Q: What does DFT (r2SCAN) give for Th3Tl5 (Cmcm)?
A: The a is 10.38 Å, the cell parameter along the b axis is 8.386 Å and the c-axis lattice parameter is 10.48 Å.

In the lab, FeAl (Pm-3m) shows a = 2.908 Å (CsCl type, powder diffraction) and a density of 5.56 g/cm³.
Task: estimate the DFT-PBE result for FeAl (Pm-3m).
Answer: a 2.874 Å, theoretical density 5.795 g/cm^3, mean NN distance 2.489 Å and minimum distance between any two atoms 2.489 Å

Task: estimate the DFT (r2SCAN) result for the point defect Ti_V in hexagonal VSi₂ (with 16.7% titanium).
Answer: a 4.567 Å, c-axis lattice parameter 6.353 Å, doped-site bond distance d_avg, averaged over the 10 nearest neighbours 2.597 Å and volumetric strain based on volume per atom 1.895 %

Task: estimate the DFT-PBE result for SnGeSi10 (P1).
Answer: a 3.951 Å, cell parameter along the b axis 6.852 Å and c-axis lattice parameter 10.47 Å

Q: What does DFT-PBEsol give for CdHgSe2 (P3m1)?
A: The a is 4.327 Å, the c-axis lattice parameter is 7.057 Å, the theoretical density is 6.835 g/cm^3, the mean NN distance is 2.645 Å and the minimum distance between any two atoms is 2.640 Å.

Q: What does DFT (r2SCAN) give for Al substituting for Ge in IrPdGe (P4/nmm) (1 in 8)?
A: The a is 3.903 Å, the c-axis lattice parameter is 6.214 Å, the doped-site bond distance d_avg, averaged over the 5 nearest neighbours is 2.489 Å and the volumetric strain based on volume per atom is -0.039 %.

As measured, Co (Fm-3m) has a = 3.552 Å (α, fcc, phase stable above 400 C) and a density of 8.8 g/cm³ (fcc, 298 K).
Q: What does DFT-PBEsol give for cubic Co (Fm-3m)?
A: The a is 3.469 Å, the theoretical density is 9.378 g/cm^3, the mean NN distance is 2.453 Å and the avg. distance from Co to its 12 NNs is 2.453 Å.

In experiments on LaIrGe3 (I4mm), a = 4.434 Å (single crystal, 300 K, single-crystal X-ray diffraction).
Task: estimate the DFT-PBE result for tetragonal LaIrGe₃ (I4mm).
Answer: a 4.472 Å, c-axis lattice parameter 10.18 Å, theoretical density 8.961 g/cm^3, mean NN distance 2.609 Å and minimum distance between any two atoms 2.420 Å

Q: What does DFT-PBE give for K substituting for Rb in RbCu4S3 (P4/mmm) (1 in 4)?
A: The a is 3.929 Å, the c-axis lattice parameter is 9.512 Å, the doped-site bond distance d_avg, averaged over the 20 nearest neighbours is 3.692 Å and the volumetric strain based on volume per atom is -0.864 %.

Task: estimate the DFT-PBEsol result for tetragonal Sc₂PCl₃ (P4/mmm).
Answer: a 5.156 Å and c-axis lattice parameter 4.937 Å

Q: What does DFT-PBEsol give for monoclinic Ti₃NiSi₄ (Pm)?
A: The a is 4.939 Å, the cell parameter along the b axis is 3.870 Å and the c-axis lattice parameter is 5.906 Å.

Q: What does DFT-PBEsol give for tetragonal Ni₃Fe (I4/mmm)?
A: The a is 3.484 Å, the c-axis lattice parameter is 6.970 Å, the theoretical density is 9.101 g/cm^3, the mean NN distance is 2.464 Å and the minimum distance between any two atoms is 2.464 Å.

In the lab, FeRh2Sb (I4/mmm) shows a = 4.07, c = 6.96 Å.
Task: estimate the DFT-PBE result for tetragonal Heusler FeRh₂Sb.
Answer: a 4.046 Å, c-axis lattice parameter 7.379 Å, theoretical density 10.54 g/cm^3, mean NN distance 2.738 Å and minimum distance between any two atoms 2.738 Å

Q: What does DFT-PBEsol give for orthorhombic TaVNbWO₈ (Imm2)?
A: The a is 6.686 Å, the cell parameter along the b axis is 6.775 Å, the c-axis lattice parameter is 5.791 Å, the theoretical density is 8.060 g/cm^3, the mean NN distance is 1.947 Å and the minimum distance between any two atoms is 1.869 Å.

Task: estimate the DFT-PBEsol result for a (110) film of PdIn (about 14 Å thick).
Answer: a 3.244 Å, cell parameter along the b axis 4.588 Å, mean NN distance 2.762 Å and thickness t measured between outermost atomic centres 11.75 Å

Measurements on Cs2SnI6 (Fm-3m) find a = 11.67 Å.
Task: estimate the DFT-PBE result for Cs₂SnI₆ double perovskite.
Answer: a 12.04 Å, theoretical density 4.358 g/cm^3, mean NN distance 3.210 Å and minimum distance between any two atoms 2.910 Å

Task: estimate the r2SCAN+D3(BJ) result for the point defect Br_Se (site 6 of 7) in monoclinic TiPt₃SSe₇ (Pm) (with 7.14% bromine).
Answer: a 6.245 Å, cell parameter along the b axis 3.655 Å, c-axis lattice parameter 11.28 Å, doped-site bond distance d_avg, averaged over the 3 nearest neighbours 2.655 Å and volumetric strain based on volume per atom 0.303 %

When CdS (F-43m) is measured, a = 5.818 Å (β (cubic)).
Task: estimate the DFT-PBEsol result for zinc-blende CdS (F-43m) (remark: doubtful).
Answer: a 5.833 Å

Task: estimate the DFT-PBEsol result for tetragonal CrRuCuIn (P4mm) (remark: not the ground state).
Answer: a 3.205 Å, c-axis lattice parameter 5.734 Å, theoretical density 9.346 g/cm^3, mean NN distance 2.564 Å and minimum distance between any two atoms 2.485 Å

Task: estimate the DFT-PBEsol result for trigonal SnGe₂SeTe₂ (P3m1).
Answer: a 4.163 Å and c-axis lattice parameter 10.53 Å

Q: What does DFT-PBEsol give for the point defect La_Hf (site 2 of 2) in orthorhombic ordered Hf₀.₇₅Zr₀.₂₅O₂ (Amm2) (on 1 of 6 sublattice sites)?
A: The a is 3.661 Å, the cell parameter along the b axis is 7.256 Å, the c-axis lattice parameter is 10.50 Å, the doped-site bond distance d_avg, averaged over the 4 nearest neighbours is 2.398 Å and the volumetric strain based on volume per atom is 6.856 %.

Task: estimate the DFT-PBE result for the point defect S_Se in cubic CuSe₂ (with 6.25% sulfur).
Answer: a 6.153 Å, doped-site bond distance d_avg, averaged over the 4 nearest neighbours 2.443 Å and volumetric strain based on volume per atom -1.088 %

Task: estimate the DFT-PBEsol result for Zn substituting for Mn in MnFeNi6 (Fm-3m) (1 in 4).
Answer: a 6.997 Å, doped-site bond distance d_avg, averaged over the 12 nearest neighbours 2.485 Å and volumetric strain based on volume per atom -0.001 %

Q: What does DFT-PBE give for tetragonal BaSrTi₂O₆ (P4mm)?
A: The a is 3.968 Å and the c-axis lattice parameter is 8.166 Å.

Experiment gives SrPtSi (P213) a = 6.485 Å.
Q: What does DFT-PBEsol give for cubic SrPtSi (P2₁3)?
A: The a is 6.480 Å, the theoretical density is 7.587 g/cm^3, the mean NN distance is 2.613 Å and the minimum distance between any two atoms is 2.339 Å.

Q: What does DFT-PBE give for orthorhombic Y₄Sc₈In₄CN₁₅ (Fmm2)?
A: The a is 9.381 Å, the cell parameter along the b axis is 9.390 Å and the c-axis lattice parameter is 18.66 Å.

Q: What does DFT (r2SCAN) give for the point defect Sn_Bi in zincblende GaBi (F-43m) (on 1 of 16 sublattice sites)?
A: The a is 6.336 Å, the doped-site bond distance d_avg, averaged over the 4 nearest neighbours is 2.637 Å and the volumetric strain based on volume per atom is -0.807 %.

Task: estimate the DFT-PBE result for orthorhombic Ta₂VC₃ (Immm).
Answer: a 3.109 Å, cell parameter along the b axis 4.401 Å, c-axis lattice parameter 9.303 Å, theoretical density 11.71 g/cm^3, mean NN distance 2.177 Å and minimum distance between any two atoms 2.169 Å

Task: estimate the DFT-PBEsol result for a (0001) thin film of Y (with a thickness of about 11 Å).
Answer: a 3.593 Å, mean NN distance 3.432 Å and thickness t measured between outermost atomic centres 8.306 Å

Task: estimate the DFT-PBE result for tetragonal NiIr (P4/mmm).
Answer: a 2.671 Å, c-axis lattice parameter 3.576 Å, theoretical density 16.33 g/cm^3, mean NN distance 2.601 Å and minimum distance between any two atoms 2.601 Å

Q: What does DFT (LDA) give for rhombohedral ordered LiCl₀.₆Br₀.₄ (R-3m)?
A: The a is 3.626 Å and the c-axis lattice parameter is 44.30 Å.

Task: estimate the DFT-PBEsol result for orthorhombic InGa₃Al₂P₆ (Pmm2).
Answer: a 3.902 Å, cell parameter along the b axis 11.71 Å and c-axis lattice parameter 5.523 Å